As measured, TeO2 (P43212) at ambient pressure has a band gap of 3.69 eV (powder, 295 K, diffuse reflectance). We ran DD-r2SCANH on tellurium dioxide [C2, No. 5] (under an applied pressure of 3 GPa) and found that its theoretical band gap is 4.3 eV.

We ran DFT-LDA on ZrTeS4 [C2/m, No. 12] and found that its hole eff. mass (directional harmonic avg.) is 0.194 m0.

When FeCo2In2Ga2 [Fmmm, No. 69] is calculated with LDA (VWN), the maximum site-projected spin moment is 0.000 Bohr magnetons.

When LiYAuAl [F-43m, No. 216] is calculated with MACE-MPA-0 (machine-learned potential), the arithmetic mean of the Voigt and Reuss shear moduli is 32.19 GPa, the E_Hill is 86.02 GPa, the elastic stiffness c11 is 128.3 GPa, the elastic stiffness c12 is 67.17 GPa, the elastic stiffness c44 is 33.30 GPa and the Poisson's ratio (Voigt–Reuss–Hill average) is 0.336.

When MgY3N [Pm-3m, No. 221] is calculated with PBEsol+SOC, the V/N is 22 Å3/atom.

When TiFeIrGa [F-43m, No. 216] is calculated with r2SCAN+rVV10, the V/N is 13 Å3/atom.

When KRhTe2 [P-3m1, No. 164] is calculated with DFT (r2SCAN), the effective mass of electrons is 0.28 m0.

When Nb4Mn [I4/m, No. 87] (+3% biaxial strain parallel to (001), zero out-of-plane strain) is calculated with DFT (PBEsol), the D(E) averaged from about 0.2 eV below to about 0.2 eV above EF is 0.957 states/eV per atom, the strain-induced change in total energy is 37.12 meV atom⁻¹ and the mean in-plane normal stress in the tension-positive convention is 11.49 GPa.

We ran HISS on TaVAsP [Imm2, No. 44] and found that its D(E) averaged from about 0.2 eV below to about 0.2 eV above EF is 0.143 states/eV per atom.

When BaScLiSSe2 [Cmcm] (+2% biaxial strain in the (100) plane, other dimensions held) is calculated with DFT (r2SCAN), the frequency of the lowest Γ-point optical mode (negative values denote imaginary frequencies) is 59.53 cm^-1, the mean clamped-ion dielectric constant is 6.103 and the long-wavelength index of refraction (isotropic average) is 2.470.

We ran DFT (PBEsol) on Zr4Au [I4/mmm, No. 139] and found that its formation energy is -0.3 eV/atom.

We ran DFT (r2SCAN) on B2Al4P5As [P3m1, No. 156] and found that its V/N is 18 Å3/atom.

We ran DFT-LDA on CsTlGeCl5Br [Imm2, No. 44] and found that its effective mass of electrons is 0.50 m0.

We ran hybrid DFT (HSE06) on Ca2AgCuS4 [C2/m, No. 12] and found that its θD^el is 315.7 K.

When Cu4SnPbS6 [Cm, No. 8] is calculated with PET-OMat-S (machine-learned potential), the V/N is 21 Å3/atom.

We ran PET-OMAD-S (machine-learned potential) on TiNb2N3 [Cm] (remark: without LO-TO splitting) and found that its highest optical phonon frequency at Γ is 601 cm^-1.